According to DFT-LDA, Ti₂MnFe (#225) (remark: doubtful) has a volume of 12 Å³ per atom.
At the MACE-MPA-0 (machine-learned potential) level, ZrTiFe₇ (#8) shows a volume of 13 Å³ per atom.
According to DFT (r2SCAN), HfMoCN (#160) has a volume of 11 Å³ per atom.
According to MACE-MPA-0 (machine-learned potential), HoSb2O4I (P4/mmm) has a volume of 17 Å³ per atom.
At the DFT (r2SCAN) level, TlCdF3 (Pm-3m) (remark: doubtful: two programs disagree under PBEsol) shows a volume of 17 Å³ per atom.
According to DFT (PBEsol), Ti2Co4AgIr (P4/mmm) has a volume of 12 Å³ per atom.
At the BEEF-vdW level, CdGa₂ (#139) shows a volume of 21 Å³ per atom.
At the DFT (r2SCAN) level, Rb₂SeCl₆ (#225) shows a volume of 28 Å³ per atom. Experiment gives it a volume of 27.59 Å³/atom (diffraction).
At the DFT (r2SCAN) level, In₅GaN₃As₃ (#156) (external pressure of 10 GPa) shows a volume of 16 Å³ per atom.
According to hybrid DFT (HSE06), PbSnZnSe3 (I4mm) has a volume of 26 Å³ per atom.
At the SevenNet-0+D3(BJ) (machine-learned potential) level, Ga₆AlP₆As (#160) (external pressure of 2 GPa) shows a volume of 20 Å³ per atom.
At the DFT (PBEsol) level, Fe₅CoGa₂ (#55) ([100] axis strained uniaxially by -1.5%) shows a volume of 12 Å³ per atom.
At the SevenNet-l3i5 (machine-learned potential) level, LaCoRhPt3 (Imma) (remark: not the ground state) shows a volume of 18 Å³ per atom.
At the DFT (r2SCAN) level, Co₂Cu₂In₂BiSb (#1) (P1 ordered phase, 67% dissimilar pairs) shows a volume of 17 Å³ per atom.
At the DFT (r2SCAN) level, In₃GaBSb₅ (#160) ([0001] axis strained uniaxially by -3%) shows a volume of 30 Å³ per atom.
At the DFT (PBEsol) level, Hf4Zr4CN (C2/m) shows a volume of 18 Å³ per atom.
According to PET-OMAD-S+D3(BJ) (machine-learned potential), Xe (#229) (external pressure of 1.5 GPa) has a volume of 45 Å³ per atom.
According to PET-OMat-S (machine-learned potential), Gd3YCd12 (P-6m2) has a volume of 24 Å³ per atom.
According to SCAN, LaNbO₄ (#141) has a volume of 16 Å³ per atom. In experiments on LaNbO4 (C2/c), the volume is 13.85 Å³/atom (diffraction).
At the r2SCAN+D3(BJ) level, Mg₂SO₄ (#13) shows a volume of 15 Å³ per atom.
At the MACE-MPA-0 (machine-learned potential) level, BeSn2ZnTe4 (C2/m) (-2% biaxial strain in the (001) plane) shows a volume of 26 Å³ per atom.
According to PBEsol+D3(BJ), C2H6N10S2 (P-1) has a volume of 10 Å³ per atom.
At the MACE-MPA-0 (machine-learned potential) level, Ba₂CdSe₃ (#62) shows a volume of 32 Å³ per atom. When Ba2CdSe3 (Pnma) is measured, the volume is 30.79 Å³/atom (diffraction).
At the rev-vdW-DF2 level, TiS₂ (#166) (external pressure of 3 GPa) shows a volume of 19 Å³ per atom. In the lab, TiS2 (C2/m) at ambient pressure shows a volume of 39.12 Å³/atom (diffraction).
According to BEEF-vdW, chalcopyrite MgSnSb₂ has a volume of 36 Å³ per atom.
At the r2SCAN+rVV10 level, SnVMoS₆ (#156) (external pressure of 3 GPa) shows a volume of 18 Å³ per atom.
According to DFT (PBEsol), Ga₂SbP₂As (#25) has a volume of 24 Å³ per atom.
According to hybrid DFT (HSE06), Zr₂CoNiPb₂ (#115) has a volume of 20 Å³ per atom.
According to DFT (r2SCAN), Al₄ZrGeS₁₀ (#38) ((100) in-plane biaxial strain of +0.5%) has a volume of 21 Å³ per atom.
According to rVV10, C₆H₈N₁₀O₁₀ (#2) ((010) in-plane biaxial strain of -0.8%) has a volume of 10 Å³ per atom. In experiments on unstrained C6H8N10O10 (P-1), the volume is 10.11 Å³/atom (173 K, diffraction).
At the DFT (PBEsol) level, LaNiNb₂O₇Cl (#123) (remark: doubtful) shows a volume of 14 Å³ per atom.
At the DFT (PBEsol) level, BaSr₅Au₄Zn₄As₈ (#12) (external pressure of 2 GPa) shows a volume of 23 Å³ per atom.